PBEsol predicts that thorium iridium silicide (ThIr2Si2) (P4/nmm, tetragonal) (under biaxial strain of +3% in the (001) plane) has a theoretical band gap of 0.00 eV. When unstrained ThIr2Si2 (P4/nmm) is measured, the band gap is 0 eV (a metal, no gap).

LAK predicts that gallium aluminum antimonide (GaAl5Sb6) (Pm, monoclinic) (under +2.25% shear between [010] and [100]) has a theoretical band gap of 1.29 eV.

WC predicts that potassium lanthanum hafnium selenide (KLaHf2Se6) (P4/mmm, tetragonal) (remark: doubtful: the gap is so narrow that the bands may be crossed or inverted) has a theoretical band gap of 0.09 eV.

PBE predicts that CZTSe (I-42m, tetragonal) (ε_biax = +2.4% in the (001) plane, all other strains zero) has a theoretical band gap of 0.00 eV. As measured, unstrained Cu2ZnSnSe4 (kesterite, I-4) has a band gap of 1.0 eV (approximate value).